Simulation summary

When B2 CuTi (No. 221) (P4/mmm symmetry prior to optimization) is calculated with GGA-PBE, the volume is 14.7 Å³ per atom. Experimentally, CuTi (P4/mmm) has a volume of 14.08 Å³/atom (diffraction).
When rhombohedral Ga5As4Sb (No. 160) (-2% (10-10) biaxial strain) is calculated with GFN1-xTB (tight binding), the energy relative to the unstrained cell is 6.646 meV/atom and the mean in-plane stress, positive in tension is -2.191 GPa.
When hexagonal MnTe (No. 194) is calculated with PBEsol+SOC (remark: doubtful), the density of states within about 0.2 eV of the Fermi level is 0.421 states/eV per atom.
We ran CHGNet 0.3.0 (machine-learned potential) on MgO (Fm-3m) (-1.5% uniaxial strain along [110]) and found that its energy relative to the unstrained cell is 1.367 meV/atom and its uniaxial stress, positive in tension is -3.166 GPa.
When rhombohedral Al2Ga3Sb5 (No. 160) (+4.5% (0001) biaxial strain) is calculated with PET-MAD-S 1.6 (machine-learned potential), the volume is 31.2 Å³ per atom.
We ran r²SCAN on cubic CaRbF3 (No. 221) and found that its lowest optical phonon at the zone centre (negative if imaginary) is 65.71 cm⁻¹.
When monoclinic Nb2TaN3 (No. 11) (ε_[001] = -2%, uniaxial) is calculated with PET-OMat-S (machine-learned potential), the volume is 10.9 Å³ per atom.
We ran PW91 on cubic FeIrMn6N2 (No. 225) (-1.2% (001) biaxial strain) and found that its net moment is 0.47 μB per atom.